Calculated properties

Calculations on trigonal Ge2VSbTe5 (P3m1) (+1.6% biaxial (0001) strain at constant perpendicular cell length) with DFT-LDA yield a total magnetic moment per atom of 0.23 Bohr magnetons per atom. Calculations on trigonal TaSiC2 (P3m1) with PET-OMat-S (machine-learned potential) yield a mean atomic volume of 12.4 Å³/atom. With DFT (PBEsol), we obtain for hexagonal Sn6SiO8 (P6_3mc) ((0001) in-plane biaxial strain of -1.6%) a theoretical E_g^dir of 1.394 eV. Calculations on rhombohedral Cu4Ru (R-3m) with AM05 yield a DOS within ~0.2 eV of E_F of 0.676 states/eV per atom. Calculations on a sheet of GeSSe with DFT (PBE) (remark: without LO-TO splitting) yield an ω_max(Γ) of 361 cm-1. Calculations on monoclinic TiSi2O6 (C2) (uniaxial [010] strain of -2.4%) with DFT (PBE) (remark: doubtful) yield an electron band mass of 6.51 m_0. As measured, unstrained TiSi (Pnma) has a band gap of 0 eV (metallic, no gap). With DFT-LDA, we obtain for orthorhombic TiSi (Cmmm) (uniaxial [001] strain of -3%) a theoretical E_g of 0.00 eV. In experiments on unstrained BeO (P63mc), the volume is 6.90 Å³/atom (diffraction). Calculations on cubic BeO (F-43m) ((111) in-plane biaxial strain of -0.8%) with Tersoff (force field) yield a mean atomic volume of 7.3 Å³/atom. Calculations on a sheet of WMoTe4 (-2% uniaxial strain along a shortest lattice vector) with DFT (PBEsol) yield an electron work function of 4.39 eV. With DFT-LDA, we obtain for Hg6SeTe5 (P3m1) (+3.6% shear strain between [1-100] and [0001]) a ΔE vs. the undeformed cell of 1.638 meV/atom and a τ of 0.442 GPa. Calculations on monoclinic In5YN6 (P2/m) with DFT-LDA (remark: doubtful: it includes the strain energy of another functional's geometry) yield a heat of formation of -0.35 eV per atom. With PET-OMAD-S (machine-learned potential), we obtain for monoclinic AlGa3In4N8 (Pm) a Voigt–Reuss–Hill shear modulus of 70.63 GPa and an E_Hill of 183.6 GPa. With DFT (PBE), we obtain for trigonal NiCo2V3Si3 (P3m1) a heat of formation of -0.30 eV per atom. Calculations on ScGaAl2N4 (Cm) (-4.5% uniaxial strain along [010]) with DFT (PBE) yield a hole conductivity effective mass (directional harmonic mean) of 1.101 m_0, a ΔE vs. the undeformed cell of 20.08 meV/atom and a σ_uniaxial (tensile > 0) of -12.31 GPa. Calculations on monoclinic NiCo3 (P2/m) (uniaxial [001] strain of +1.5%, laterally clamped) with DFT (PBEsol) yield a total magnetic moment per atom of 1.38 Bohr magnetons per atom. With WC, we obtain for orthorhombic ordered Sn0.5Ge0.5O2 (Cmmm) (uniaxial [001] strain of +3%) a theoretical E_g^dir of 0.751 eV. Calculations on orthorhombic BaSi6N8 (Imm2) (sheared by +5.4% between the [001] and [010] axes) with HSE06@PBE yield a theoretical E_g^dir of 4.986 eV. With MACE-MPA-0+D3(BJ) (machine-learned potential), we obtain for Ga4P2AsSb (P-42m) a lowest zone-centre optic mode frequency (negative when imaginary) of 71.28 cm-1. Calculations on hexagonal FeB2 (P6/mmm) (uniaxial [0001] strain of +2.4%) with DFT (PBEsol) (remark: doubtful) yield a ΔE vs. the undeformed cell of 3.130 meV/atom. Calculations on rhombohedral Zr3La4O12 (R-3) ((0001) in-plane biaxial strain of +0.5%) with DFT (PBEsol) yield a mean atomic volume of 13.6 Å³/atom. Calculations on orthorhombic Ti2N2O (Cmc2_1) (-3% biaxial (100) strain at constant perpendicular cell length) with r2SCAN meta-GGA yield a hole conductivity effective mass (directional harmonic mean) of 2.507 m_0. Calculations on tetragonal WZrTe8 (P422) ((001) in-plane biaxial strain of +3.6%) with DFT (PBEsol) yield a lattice constant a of 6.695 Å, a lattice constant c of 6.762 Å, a calculated density of 7.101 g/cm^3, a mean nearest-neighbour distance of 2.847 Å, a shortest W–X distance (X in the first shell) of 2.836 Å and a d_max from W to its first coordination shell of 2.836 Å. With PET-MAD-S 1.6 (machine-learned potential), we obtain for monoclinic ordered TiSi0.5Ge0.5 (C2/m) ((001) in-plane biaxial strain of +1%) a lowest zone-centre optic mode frequency (negative when imaginary) of 41.07 cm-1. With HSE06@PBE, we obtain for Y2Se3 (Pnma) (+2% biaxial strain in the (001) plane, other dimensions held) a theoretical E_g^dir of 1.287 eV. Experimentally, unstrained ZrO2 (Pca21) has a volume of 11.28 Å³/atom (diffraction). With r2SCAN meta-GGA, we obtain for ZrO2 (Pca21) (+1% biaxial strain in the (001) plane) a mean atomic volume of 11.6 Å³/atom. Calculations on tetragonal Ag2Na3 (P4/mmm) (sheared by +3% between the [100] and [001] axes) with DFT (PBEsol) yield a mean nearest-neighbour distance of 3.060 Å, a shortest Ag–X distance (X in the first shell) of 2.965 Å and a d_max from Ag to its first coordination shell of 3.178 Å. Calculations on rhombohedral W2Ca3O9 (R-3c) with DFT (PBE) (remark: doubtful) yield an electron band mass of 7.37 m_0. When Os4YP12 (Im-3) is measured, the bulk modulus is 189 GPa (synchrotron powder XRD in diamond anvil cell to 10 GPa). Calculations on filled skutterudite Os4YP12 with MACE-MPA-0 (machine-learned potential) yield a bulk elastic modulus of 197 GPa. With PET-OMAD-S (machine-learned potential), we obtain for SiGe (C2/c) a mean atomic volume of 21.2 Å³/atom. With PET-OMat-S (machine-learned potential), we obtain for AgCu2Br3 (I-4m2) a c44 of 11.53 GPa. With SevenNet-0 (machine-learned potential), we obtain for SnGe2O3 (I4/mmm) a heat of formation of -0.91 eV per atom. Calculations on tetragonal Rh2ThSi2 (I4/mmm) ((100) in-plane biaxial strain of +2.4%) with r2SCAN meta-GGA yield a DOS within ~0.2 eV of E_F of 0.503 states/eV per atom, a ΔE vs. the undeformed cell of 16.53 meV/atom and a ⟨σ_∥⟩ (tension positive) of 6.219 GPa.